With DFT (PBEsol), we obtain for RuIn3 (P42/mnm) (+2.4% biaxial strain in the (001) plane) a strain-induced change in total energy of 10.02 meV/atom and an average of the two in-plane principal stresses (tension taken as positive) of 3.202 GPa.
Calculations on KInSe2 (I-42d) (-2% biaxial strain in the (001) plane) with DFT (PBE) yield an atomic volume of 35 Å^3/atom. In the lab, unstrained KInSe2 (C2/c) shows a volume of 31.17 Å³/atom (diffraction).
With DFT (PBEsol), we obtain for LaBrCl2 (Pm) (-3% uniaxial strain along [100]) an atomic volume of 27 Å^3/atom.
Calculations on Hf₂ZrTiO₈ (P4̄2m) (under uniaxial strain of +1.6% in the [100] direction) with MACE-MPA-0+D3(BJ) (machine-learned potential) yield a strain-induced change in total energy of 2.654 meV/atom and a uniaxial tensile stress (negative in compression) of 4.682 GPa.
Calculations on sphalerite (zinc sulfide) ((001)-plane biaxial strain: +2.4%, cell clamped out of plane) with PBEsol0 yield a computed VBM–CBM gap of 3.5 eV. When unstrained ZnS (sphalerite, F-43m) is measured, the band gap is 3.6 eV (at Γ).
With MS2, we obtain for InTe (indium monotelluride) (P6₃/mmc) a computed VBM–CBM gap of 0.5 eV. In the lab, InTe (P63/mmc) shows a band gap of 2.1 eV (film, 1 layer, scanning tunnelling spectroscopy).
Calculations on ordered Si₀.₅Ge₀.₅ (P3m1) with PET-MAD-S 1.6 (machine-learned potential) yield an elastic stiffness coefficient c44 of 42.38 GPa, a Voigt-Reuss-Hill Poisson ratio ν_VRH of 0.246, an empirical-model Hv of 7.151 GPa, a longitudinal sound speed in the polycrystalline material of 5.999 km s⁻¹, a S-wave velocity of the polycrystalline material of 3.483 km s⁻¹ and a Debye temperature ΘD from the average sound velocity of 414.3 K.
Calculations on Ba₃B (P6₃/mcm) (in the Ba₃C lattice) with PBE+D3(BJ) yield an average nearest-neighbour interatomic distance of 2.943 Å and a mean distance between the boron site and the 6 closest atoms of 2.943 Å.